Computed values

zinc-blende ZnS (F-43m); GW (G₀W₀@PBE); calculated band gap: 3.39 eV; vs measured: band gap = 3.68 eV (cubic, 298 K)
hexagonal MoRu (P-6m2, no. 187), -3.6% (0001) biaxial strain; GGA-PBEsol; volume: 13.6 Å³ per atom
rock-salt MgO; GGA-PBE; mean electronic relative permittivity: 3.212; vs measured: electronic permittivity = 2.95 (table mostly at 300 K)
tetragonal KLi2CuO2 (I4mm, no. 107); MACE-MPA-0 (machine-learned potential); shear modulus (Hill average): 16.79 GPa; Young's modulus (Hill average): 44.91 GPa; elastic constant C11: 67.35 GPa; elastic constant C12: 37.06 GPa; elastic constant C13: 30.54 GPa; elastic constant C33: 83.76 GPa
trigonal AlScO3 (P3m1, no. 156), under an applied pressure of 4.5 GPa; GGA-PBEsol; volume: 10.5 Å³ per atom; vs measured: AlScO3 (Pnma) at ambient pressure: volume = 9.30 Å³/atom (diffraction)
cubic LiPtAl2 (Fm-3m, no. 225); WC; lowest optical phonon at the zone centre (negative if imaginary): 192.1 cm⁻¹
rhombohedral BiMn2ScO6 (R3, no. 146), -2.4% (0001) biaxial strain; MACE-MPA-0 (machine-learned potential); volume: 12.0 Å³ per atom
tetragonal Li2CrCoP2 (P-4m2, no. 115); SCAN (remark: doubtful); magnetic moment: 0.27 μB per atom